Simulation summary

When the (11-20) face of BaNiCu$_{2}$ (space group R3m) (4.2 Å film) is calculated with hybrid DFT (HSE06), the calculated band gap is 0.00 eV.
We ran hybrid DFT (HSE06) on the (110) face of Cs$_{2}$InCrI$_{6}$ (space group Fm-3m) (12.5 Å film) (remark: not the ground state) and found that its calculated band gap is 0.93 eV.
When the (11-20) face of RbAuTe (space group P6$_{3}$/mmc) (7.0 Å film) is calculated with hybrid DFT (HSE06), the calculated band gap is 2.21 eV.
We ran HSEsol+SOC on the (010) face of zirconium monogermanide (space group Cmcm) (5.0 Å film) and found that its calculated band gap is 0.00 eV. In experiments on bulk ZrGe (Pnma), the band gap is 0 eV (metallic, no gap).
When In$_{3}$GaAl$_{2}$As$_{6}$ (space group Cm) is calculated with evGW0@r²SCAN, the calculated band gap is 1.33 eV.
We ran HISS on the (100) face of Fr$_{2}$AsOF$_{5}$ (space group I4mm) (12.7 Å film) and found that its calculated band gap is 5.96 eV.
When BaLaAgS3 (space group P21/m) is calculated with hybrid DFT (HSE06), the calculated band gap is 2.37 eV.
We ran hybrid DFT (HSE06) on NbIr (space group P2$_{1}$/m) and found that its calculated band gap is 0.00 eV. When NbIr (phase not stated) is measured, the band gap is 0 eV (a metal, no gap).
We ran DFT (r2SCAN) on the (110) face of WRhPt (space group I4mm) (11.7 Å film) and found that its calculated band gap is 0.00 eV.
When CaTaN$_{2}$ (space group R-3m) is calculated with MVS, the calculated band gap is 0.00 eV.
We ran vdW-DF3-opt2 on the (110) face of SrPbSe$_{2}$ (space group P4/mmm) (12.3 Å film) and found that its calculated band gap is 1.37 eV.
We ran DFT (r2SCAN) on the (10-11) face of hcp titanium (19.8 Å film) and found that its calculated band gap is 0.00 eV. In the lab, bulk Ti (P63/mmc) shows a band gap of 0 eV (a metal, no gap).
When the (11-20) face of InAl$_{3}$P$_{3}$Sb (space group R3m) (4.1 Å film) is calculated with hybrid DFT (HSE06), the calculated band gap is 2.61 eV.
When the (111) face of Mg$_{8}$SiSn$_{3}$ (space group Pm-3m) (11.5 Å film) is calculated with DFT-LDA, the calculated band gap is 0.23 eV.
We ran HSEsol on the (100) face of InMnF$_{3}$ (space group Ama2) (6.1 Å film) (remark: not the ground state) and found that its calculated band gap is 3.74 eV.
We ran hybrid DFT (HSE06) on Ca5Se4Te (space group I4/m) and found that its calculated band gap is 2.82 eV.
When Hf$_{2}$Nb$_{2}$C$_{3}$ (space group C2/m) is calculated with OFR2, the calculated band gap is 0.00 eV.
When the (11-20) face of LaZrNi$_{2}$Ge$_{2}$ (space group P-3m1) (6.3 Å film) is calculated with HISS, the calculated band gap is 0.00 eV.
We ran DFT (PBEsol) on Hf$_{3}$ZrTi$_{4}$Mn$_{4}$Ru$_{4}$ (space group P-43m) and found that its calculated band gap is 0.00 eV.
When the (10-10) face of Y$_{2}$Cu$_{6}$Al (space group P-3m1) (13.9 Å film) is calculated with hybrid DFT (HSE06), the calculated band gap is 0.00 eV.
We ran DFT-LDA on YAlN$_{2}$ (space group Pna2$_{1}$) and found that its calculated band gap is 2.29 eV.
When the (100) surface of ScCo4Sn2Ge4 (space group I-42m) (9.7 Å film) is calculated with DFT-LDA, the calculated band gap is 0.00 eV.
When the (010) face of Sr$_{2}$PbSnO$_{6}$ (space group P2$_{1}$/c) (8.8 Å film) is calculated with DFT (PBEsol), the calculated band gap is 0.92 eV.
We ran DFT (r2SCAN) on the (11-20) face of Mg$_{4}$Ag$_{3}$Ge (space group R-3m) (4.7 Å film) and found that its calculated band gap is 0.00 eV.